DFT results

hybrid DFT (HSE06) gives NaCd2MoF8 [Cmmm, #65] a calculated VBM–CBM gap of 3.0 eV.
hybrid DFT (HSE06) gives Mg2Ga2Te2S3 [P-3m1, #164] a calculated VBM–CBM gap of 2.0 eV.
GW (G0W0@r²SCAN) gives BiTaO4 [P-1] a calculated VBM–CBM gap of 4.5 eV. As measured, it has a band gap of 3.06 eV (powder, UV-vis diffuse reflectance).
hybrid DFT (HSE06) gives Mg2VF6 [P42/mnm, #136] a calculated VBM–CBM gap of 3.9 eV.
GW (G0W0@r²SCAN) predicts that MgCdSi2As4 [I-4] has a calculated VBM–CBM gap of 2.1 eV.
hybrid DFT (HSE06) gives C3H5KN2O5 [Pnnm] a calculated VBM–CBM gap of 4.8 eV.
hybrid DFT (HSE06) gives NaAgHgCl4 [Imma, #74] a calculated VBM–CBM gap of 2.2 eV.
hybrid DFT (HSE06) gives CsTaPS6 [P21/c, #14] a calculated VBM–CBM gap of 2.5 eV.
GW (G0W0@r²SCAN) gives BaFeF4 [Cmc21, #36] a calculated VBM–CBM gap of 5.2 eV.
DFT (r2SCAN) predicts that Zr2NbPt [P4/mmm, #123] has a calculated VBM–CBM gap of 0.0 eV.
DFT (r2SCAN) predicts that TiIr2Be [Fm-3m, #225] has a calculated VBM–CBM gap of 0.0 eV.
hybrid DFT (HSE06) gives CoFeCrO4 [Imma, #74] a calculated VBM–CBM gap of 2.7 eV.
hybrid DFT (HSE06) gives RbCrP2Se6S [C2] a calculated VBM–CBM gap of 2.4 eV.
hybrid DFT (HSE06) predicts that K2CoF4 [C2/m] has a calculated VBM–CBM gap of 5.0 eV.
DFT (r2SCAN) predicts that NbMoCo [Fddd] has a calculated VBM–CBM gap of 0.0 eV.
hybrid DFT (HSE06) gives BaCoP [P21/c, #14] a calculated VBM–CBM gap of 0.0 eV.